DFT results

[HISS] β-ZrSi (Cmcm, orthorhombic), +2.4% uniaxial strain along [010]: cell volume per atom = 18 Å^3/atom [expt.: unstrained ZrSi (Cmcm): volume = 17.49 Å³/atom (diffraction)]
[DFT-PBEsol] rhombohedral InAl4As4Bi (R3m, rhombohedral): G_VRH = 30.43 GPa, E_Hill = 78.09 GPa, c11 = 105.1 GPa, c12 = 40.64 GPa, c13 = 33.03 GPa, c33 = 116.7 GPa
[TPSS] tetragonal Mo2Si (I4/mmm, tetragonal): ΔHf = -0.2 eV atom⁻¹
[DFT-r2SCAN] tetragonal Y2AgCu (P4/mmm, tetragonal): in-plane ρλ product = 12.30 10⁻¹⁶ Ω m², product of resistivity and electron mean free path along the c direction = 12.03 10⁻¹⁶ Ω m²